Simulation summary

With GFN1-xTB (tight binding), we obtain for rock-salt AgCl (-2% biaxial strain in the (111) plane) an energy relative to the unstrained cell of 0.766 meV/atom and a mean in-plane stress, positive in tension of -0.278 GPa. Calculations on ordered Cd0.5Zn0.5S (P63mc, #186) (+1% biaxial strain in the (10-10) plane) with DFT-PBEsol (remark: doubtful) yield a static dielectric constant of 9.7. With DFT (LDA), we obtain for ordered In0.25Ga0.75Se (P3m1, #156) a volume of 24.5 Å³ per atom. With DFT-PBE, we obtain for PtPdSi2 (Pmc21, #26) (+2% biaxial strain in the (001) plane) a calculated band gap of 0.00 eV. With DFT-PBE, we obtain for SrIBr (P4/nmm, #129) a volume of 39.1 Å³ per atom. With MACE-MPA-0 (machine-learned potential), we obtain for KYSn2O6 (Amm2) (at 7.5 GPa) a volume of 13.0 Å³ per atom. Calculations on Pb6W2O10Br3Cl (Amm2, #38) with PET-OMat-S (machine-learned potential) yield a volume of 20.1 Å³ per atom. Calculations on AlBi2FeO6 (C2/m, #12) with vdW-DF-cx yield a density of states within about 0.2 eV of the Fermi level of 0.305 states/eV per atom, a spin polarisation near the Fermi level of -57.53 % and a largest spin moment on one atom of 2.084 μB. Calculations on Sc2Ge2Te5 (P-3m1, #164) with PBE+D2 yield a formation energy of -0.66 eV per atom. With DFT-PBE, we obtain for YNiSi3 (Cmmm, #65) a lattice constant a of 3.926 Å, a lattice constant b of 21.04 Å and a lattice constant c of 3.961 Å. Experimentally, YNiSi3 (Cmmm) has a = 3.93, b = 21.021, c = 3.96 Å (single crystal, single-crystal X-ray diffraction, on the paper's own axes). With SevenNet-0 (machine-learned potential), we obtain for Pb5SiC2 (P3m1, #156) (-0.75% biaxial strain in the (0001) plane) an energy relative to the unstrained cell of 0.775 meV/atom and a mean in-plane stress, positive in tension of -0.696 GPa. With DFT-r2SCAN, we obtain for hcp Hf (P63/mmc) (+1% uniaxial strain along [11-20]) a mean transverse strain of -0.276 %.